HSE06@PBE run on ordered Sn0.5Si0.5O2 (P21, No. 4) finished: computed minimum vertical band gap = 4.415 eV
HSE06@PBE run on Zn4SnSiO8 (C2/m, No. 12) finished: computed minimum vertical band gap = 3.300 eV
DFT-HSE06 run on PtPdSe2S2 (P21), +3% uniaxial strain along [100] finished: computed minimum vertical band gap = 1.551 eV
HSE06@PBE run on CdZnSSe (P3m1, No. 156), applied [0001]–[11-20] shear of +1.12% finished: computed minimum vertical band gap = 1.423 eV [measured: Cd0.5Zn0.5S0.5Se0.5 (wurtzite, P63mc): band gap 2.45 eV (film, 300 K, optical transmission)]
GFN1-xTB (tight binding) run on ordered Sn0.2Si0.8C (I-4m2, No. 119) finished: computed minimum vertical band gap = 2.147 eV
HSE06@PBE run on Tl2Ga2SeTe3 (Fmm2, No. 42), +0.75% [100] uniaxial strain finished: computed minimum vertical band gap = 0.631 eV
WC run on BaSrHfTiO6 (Pmmm, No. 47) finished: computed minimum vertical band gap = 2.493 eV
DFT-HSE06 run on CsTlTiBr6 (P3m1, No. 156) finished: computed minimum vertical band gap = 2.680 eV